{"compound": "rhombohedral NaAgN₂O₆", "space_group": "R3̄", "method": "DD-r²SCANH", "calculated band gap [eV]": 6.07}
{"compound": "tetragonal MgLa₃Y₂", "space_group": "P4/mmm", "method": "SevenNet-l3i5 (machine-learned potential)", "remark": "without LO-TO splitting", "highest phonon wavenumber at q = 0 (without LO–TO splitting) [1/cm]": 164}
{"compound": "rhombohedral KBiSe₂", "space_group": "R3m", "system": "under an applied pressure of 3 GPa", "lab value": "KBiSe2 (alloy, Fm-3m) at ambient pressure: band gap 0.84 eV (diffuse reflectance)", "method": "HSE06", "calculated minimum direct band gap [eV]": 2.079}
{"compound": "trigonal Mg₂Pd₃Sb", "space_group": "P3̄m1", "system": "biaxially strained by +2.4% in the (0001) plane", "method": "HSE06", "remark": "doubtful", "E_strain [meV/atom]": 11.07}
{"compound": "Ti3C2N", "space_group": "I4/mmm", "system": "on the lattice of Zr3C2N", "method": "r2SCAN", "DOS near EF (about ±0.2 eV) [states/eV per atom]": 0.350, "orientationally averaged unscreened plasma frequency [eV]": 4.352, "ħω_p,ab [eV]": 4.353, "Drude plasma frequency for light polarized along c [eV]": 4.350, "product of resistivity and electron mean free path, averaged over directions [10⁻¹⁶ Ω m²]": 13.89, "ρλ figure of merit for basal-plane transport [10⁻¹⁶ Ω m²]": 13.79}
{"compound": "monoclinic SnSi₆C", "space_group": "Pm", "system": "biaxially strained by -0.75% in the (100) plane", "method": "r2SCAN", "longest Sn bond length in the first coordination shell [Å]": 2.599, "strain perpendicular to the (100) plane [%]": 0.217}
{"compound": "hexagonal ordered Ba₀.₅Sr₀.₅", "space_group": "P6₃/mmc", "method": "WC", "atomic volume [A^3/atom]": 55.2}
{"compound": "AlBr2", "space_group": "C2/m", "system": "on the lattice of GaBr2", "method": "rVV10", "remark": "doubtful: it relaxed to a cell whose proportions differ from the given one's by over 8%; without LO-TO splitting", "highest phonon wavenumber at q = 0 (without LO–TO splitting) [1/cm]": 456}
{"compound": "tetragonal Li₂O", "space_group": "P4₂/mnm", "system": "under uniaxial strain of -1.5% in the [100] direction", "lab value": "unstrained Li2O (Fm-3m): volume 8.26 Å³/atom (diffraction)", "method": "r2SCAN", "atomic volume [A^3/atom]": 9.3}
{"compound": "orthorhombic RbNaAuSb", "space_group": "Ama2", "method": "PBE0", "calculated band gap [eV]": 1.89}
{"compound": "triclinic AgGaP₂Se₅S", "space_group": "P1", "method": "evGW0@r²SCAN", "calculated band gap [eV]": 1.79}
{"compound": "cubic RhIrAl₂", "space_group": "Fm3̄m", "method": "r2SCAN", "DOS near EF (about ±0.2 eV) [states/eV per atom]": 0.308, "average vF [10⁵ m/s]": 4.580, "Hill-averaged shear modulus GH [GPa]": 106.8, "E_Hill [GPa]": 278.1, "elastic modulus C11 [GPa]": 337.7, "elastic modulus C12 [GPa]": 182.4}
{"compound": "trigonal SnSi₅C₆", "space_group": "P3m1", "system": "biaxially strained by -1.6% in the (0001) plane", "method": "AM05", "calculated band gap [eV]": 0.46}
{"compound": "BaSr2Zn", "space_group": "P4mm", "method": "r2SCAN", "a-axis lattice constant [Å]": 4.101, "lattice parameter c [Å]": 10.54, "ρ [g/cm^3]": 3.539, "nearest-neighbor distance averaged over all atoms [Å]": 3.601}
{"compound": "orthorhombic ordered Cs₀.₇₅K₀.₂₅H", "space_group": "Cmmm", "method": "AM05", "E_form [eV per atom]": -0.13}
{"compound": "rhombohedral Sc₃S₂", "space_group": "R3̄m", "method": "PBEsol", "E_form [eV per atom]": -1.61}
{"compound": "Cu2O", "space_group": "Pn-3m", "system": "+2% biaxial strain in the (110) plane", "lab value": "unstrained Cu2O (Cu2O type, Pn-3m): density 6.1 g/cm³ (293 K, X-ray density)", "method": "r2SCAN", "ρ [g/cm^3]": 6.190, "nearest-neighbor distance averaged over all atoms [Å]": 1.842, "shortest O nearest-neighbour distance [Å]": 1.840, "longest O bond length in the first coordination shell [Å]": 1.845, "strain perpendicular to the (110) plane [%]": -3.592}
{"compound": "tetragonal GaAs", "space_group": "P4₂/mnm", "system": "biaxially strained by +2.4% in the (001) plane", "lab value": "unstrained GaAs (F-43m): volume 22.59 Å³/atom (diffraction)", "method": "GFN1-xTB (tight binding)", "atomic volume [A^3/atom]": 26.2}
{"compound": "rhombohedral CdHg₆S₇", "space_group": "R3m", "method": "r2SCAN", "minimum optical phonon frequency ω_min at the Γ point (imaginary modes negative) [1/cm]": 15.08}
{"compound": "Mo₂AlC MAX phase", "space_group": "P6₃/mmc", "method": "HSE06", "E_form [eV per atom]": -0.19}
{"compound": "hexagonal NbZr₂", "space_group": "P6/mmm", "method": "HSE06", "calculated band gap [eV]": 0.00}
{"compound": "WTi2VC4", "space_group": "R3m", "method": "r2SCAN", "E_form [eV per atom]": -0.66}
{"compound": "orthorhombic HgMg₃S₂Se₂", "space_group": "Pmm2", "method": "HSE06", "E_form [eV per atom]": -1.18}
{"compound": "LiInS2", "space_group": "R-3m", "method": "PBEsol+D3", "me* [m_0]": 0.45}